compound	space group	case	functional	remark	result	experiment
MnP-type PdGe	-	-	GGA-PBE	-	ΔE_f -0.45 eV/atom	-
ordered Ge0.5Sn0.5S0.5Se0.5	R3m	neutral missing selenium atom, 28-atom supercell, referenced to the pure elements	r²SCAN	doubtful: it relaxed to a cell whose proportions differ from the given one's by over 8%	E_f 2.52 eV	-
ordered Hf0.25Zr0.75O2	Pmm2	-	GGA-PBE	-	theoretical largest energy gap near the Fermi level 4.188 eV; theoretical HOMO-LUMO energy gap ΔE_HL 4.188 eV	-
NbWMo2S8	Pm	-	r²SCAN	doubtful: it includes the strain energy of another functional's geometry	ΔE_f -1.02 eV/atom	-
Al2B3As5	R3m	(11-20)-oriented surface, 3.6 Å thick film	GGA-PBEsol	-	average distance from each atom to its closest neighbor 2.068 Å; extent of the slab's atomic coordinates along the surface normal 2.786 Å; separation of the closest pair of atoms 1.965 Å	-
ordered In0.5Al0.5As0.5P0.25Sb0.25	Amm2	-	GGA-PBEsol	doubtful: the gap is so narrow that the bands may be inverted	conduction-band effective mass 0.05 m0	-
Nowotny–Juza LiZnN	-	(110)-oriented surface, 7.0 Å thick film	HSE06@PBE	-	theoretical minimum direct band gap 1.469 eV	bulk LiZnN (F-43m): band gap = 1.98 eV (photoacoustic spectroscopy)
TaNb5N6	Pmm2	neutral missing niobium atom (site 1 of 3), 24-atom supercell, referenced to the pure elements	optB88-vdW	doubtful: it includes the strain energy of another functional's geometry	E_f 3.95 eV	-
ordered InSb0.75As0.25	P-43m	neutral missing antimony atom, 32-site supercell	r²SCAN	-	theoretical largest energy gap near the Fermi level 0.360 eV; theoretical HOMO-LUMO energy gap ΔE_HL 0.000 eV	-
vacancy-ordered double perovskite Cs2SnI6	-	(111)-oriented surface, 20.9 Å thick film	GGA-PBE	-	average distance from each atom to its closest neighbor 3.189 Å; extent of the slab's atomic coordinates along the surface normal 17.28 Å; separation of the closest pair of atoms 2.899 Å	-
H4NF	P6_3mc	carbon on the nitrogen site, 1/6 substitution	LDA	doubtful	theoretical largest energy gap near the Fermi level 2.966 eV	-
NaSn2As2	R-3m	-	GGA-PBE	-	N(E) within ~0.4 eV of E_F 0.284 states/eV per atom	-
TiNbCN	R3m	zirconium on the titanium site, 1/7 substitution	GGA-PBEsol	-	N(E) within ~0.4 eV of E_F 0.334 states/eV per atom	-
Ge-I	-	neutral germanium interstitial, 32-atom supercell, referenced to the pure elements	GGA-PBE	-	E_f 3.33 eV	-
NaH	Fm-3m	(001) surface, 12.0 Å film	GGA-PBEsol	-	theoretical band-gap energy 3.28 eV	-
ordered Si0.5Ge0.5	Cmc2_1	-	LDA	-	max. Γ phonon freq. (computed cell) 413.0 cm-1; mixing enthalpy (reference states: Ge and Si, both in space group P63/mmc) 19.84 meV/atom	-
ordered NaCl0.5Br0.5	R-3m	(11-20)-oriented surface, 4.0 Å thick film	HSE06@PBE	-	theoretical band-gap energy 5.33 eV	-
NaSnP	Cmc2_1	silicon on the phosphorus site, (10-10) biaxial strain ε_∥ = +1% (ordered-cell indexing), 1 of 8 sublattice sites	GGA-PBE	-	a 3.971 Å; unit-cell parameter b 6.881 Å; c 11.86 Å; average distance from the impurity site to the 6 nearest atoms 2.834 Å; relative change in mean atomic volume 1.396 %	-
Pb2Ge2Se2STe3	Cm	-	optB88-vdW	doubtful: it includes the strain energy of another functional's geometry	ΔE_f -0.14 eV/atom	-
ordered Sc0.8In0.2N	Immm	(010)-oriented surface, 9.0 Å thick film	HSE	-	theoretical band-gap energy 1.84 eV	-
ordered NbAs0.5P0.5	Cm	-	GGA-PBEsol	-	N(E) within ~0.4 eV of E_F 0.279 states/eV per atom	-
Sr2CuNi3As4	C222	-	GGA-PBE	-	density ρ 6.418 g/cm³; average distance from each atom to its closest neighbor 2.563 Å; a 5.913 Å; unit-cell parameter b 10.58 Å; c 5.910 Å; Ni–neighbour distance averaged over the 4 closest atoms 2.394 Å	-
ordered CuAl0.5Ga0.5O2	P-3m1	(11-20)-oriented surface, 7.4 Å thick film	HSE	-	ionization potential (IP) 5.66 eV	-
AgCl	P6_3mc	(10-10)-oriented surface, 14.6 Å thick film	GGA-PBEsol	-	theoretical minimum direct band gap 1.420 eV	bulk AgCl (Fm-3m): smallest direct gap = 5.15 eV
CdZnSSe	P3m1	P substituting for Se (next to 3 Cd and 1 Zn), 1 in 8	HSE	-	theoretical largest energy gap near the Fermi level 1.308 eV; theoretical HOMO-LUMO energy gap ΔE_HL 0.000 eV	Cd0.5Zn0.5S0.5Se0.5 (wurtzite, P63mc): band gap = 2.45 eV (film, 300 K, optical transmission)
ordered In0.5Al0.5Sb	R3m	lead on the aluminum site, 1/7 substitution	LDA	-	ΔE_sub 1.00 eV	-
TiGeSi	F222	zinc on the germanium site, 1/12 substitution	GGA-PBE	-	N(E) within ~0.4 eV of E_F 0.423 states/eV per atom	-
LuN	Fm-3m	(001) surface, 11.7 Å film	GGA-PBE	doubtful: it includes the strain energy of another functional's geometry	γ_surf 1.15 J/m²	-
LiInW2O6	Fm-3m	-	r²SCAN	-	ΔE_f -1.92 eV/atom	-
rhombohedral CdTiO3	-	(10-11)-oriented surface, 8.7 Å thick film	GGA-PBEsol	-	ionization potential (IP) 6.22 eV	-
Cs3Rb3Cl3IBr2	Cmm2	(010) surface, 8.7 Å film	GGA-PBE	-	ionization potential (IP) 4.69 eV	-
mohite (Cu2SnS3)	-	(010)-oriented surface, 17.2 Å thick film	GGA-PBEsol	-	average distance from each atom to its closest neighbor 2.287 Å; extent of the slab's atomic coordinates along the surface normal 15.64 Å; separation of the closest pair of atoms 2.199 Å	-